compound; symmetry; case; functional; remark; result; expt.
monoclinic SrAl4O7; No. 15; As replacing O (As_O) (site 1 of 4), 1 in 28; hybrid DFT (HSE06); doubtful; computed widest band gap in the vicinity of the Fermi level 1.800 eV; SrAl4O7 (C2/c): optical gap = 5.11 eV (powder, doped with 15% Dy3+, combustion synthesis, UV absorption)
trigonal La2Y3LuO9; No. 156; neutral Y vacancy (V_Y) (site 2 of 3), 45-atom cell; DFT (r2SCAN); -; "computed widest band gap in the vicinity of the Fermi level 4.439 eV; computed highest occupied to lowest unoccupied eigenvalue gap 0.000 eV"; -
rhombohedral K3Cu3P2; No. 166; -; optB88-vdW; -; "computed widest band gap in the vicinity of the Fermi level 1.377 eV; computed highest occupied to lowest unoccupied eigenvalue gap 1.377 eV"; -
KNb3O8; Cmcm; S substituting for O (site 4 of 5), 6.25% S; DSH; -; "computed widest band gap in the vicinity of the Fermi level 4.024 eV; computed highest occupied to lowest unoccupied eigenvalue gap 4.024 eV"; undoped KNb3O8 (Cmcm): optical gap = 3.06 eV (solid-state synthesis, photocatalyst powder)
M-type YTaO4; -; -; PBEsol+SOC; -; "computed widest band gap in the vicinity of the Fermi level 4.021 eV; computed highest occupied to lowest unoccupied eigenvalue gap 4.021 eV"; optical gap = 5.0 eV (single crystal, absorption edge from Tauc plots of polarized transmittance)
Sr2ScSbO6; I4/m; Lu substituting for Sr, 1 in 8; DFT (PBEsol); -; "computed widest band gap in the vicinity of the Fermi level 3.550 eV; computed highest occupied to lowest unoccupied eigenvalue gap 0.000 eV"; -
hexagonal CaPdO3; No. 182; Sr replacing Ca (Sr_Ca), 1 in 6; TPSS; -; "computed widest band gap in the vicinity of the Fermi level 1.780 eV; computed highest occupied to lowest unoccupied eigenvalue gap 1.780 eV"; -
hexagonal AuCuGa2O4; No. 187; Pt replacing Cu (Pt_Cu), 1 in 4; hybrid DFT (HSE06); -; "computed widest band gap in the vicinity of the Fermi level 0.383 eV; computed highest occupied to lowest unoccupied eigenvalue gap 0.353 eV; net spin magnetisation per cell 1 μ_B; highest spin moment of any atom 0.278 μ_B"; -